Calculated properties

Task: estimate the r²SCAN+D3(BJ)-ATM result for Cd5S2SeTe2 in R3m.
Answer: E_f -0.67 eV per atom

Q: What does HSE06 give for SnPbO3 in R3?
A: The calculated band-gap energy is 2.82 eV.
When SnPbO3 (Fd-3m) is measured, the band gap is 2.8 eV (powder, UV-vis diffuse reflectance).

Task: estimate the r²SCAN result for Pb2CdSnSe4 in R3m (uniaxial strain ∥ [0001]: +0.8%).
Answer: E(ε) − E(0) 0.270 meV per atom and axial stress under uniaxial loading (tensile positive) 0.413 GPa

Task: estimate the LDA result for Mo4GaC2As in P-6m2.
Answer: calculated band-gap energy 0.00 eV

Q: What does HSE06 give for SnSi3Ge4 in P3m1 (at 1 GPa) (remark: without LO-TO splitting)?
A: The top zone-centre optical mode is 473 cm-1.

Task: estimate the PET-OMAD-S (machine-learned potential) result for Sc2Tl2SSe3 in P3m1.
Answer: lowest q = 0 optical phonon frequency ν_opt (minus sign if imaginary) 34.88 cm-1

Q: What does PBEsol give for GdIr2Si2 in I4/mmm ((001)-plane biaxial strain: +1%)?
A: The net spin moment is 0.00 μB/atom.

Task: estimate the BLYP result for GaAlB2P4 in Pm.
Answer: mean atomic volume 16.8 Å^3/atom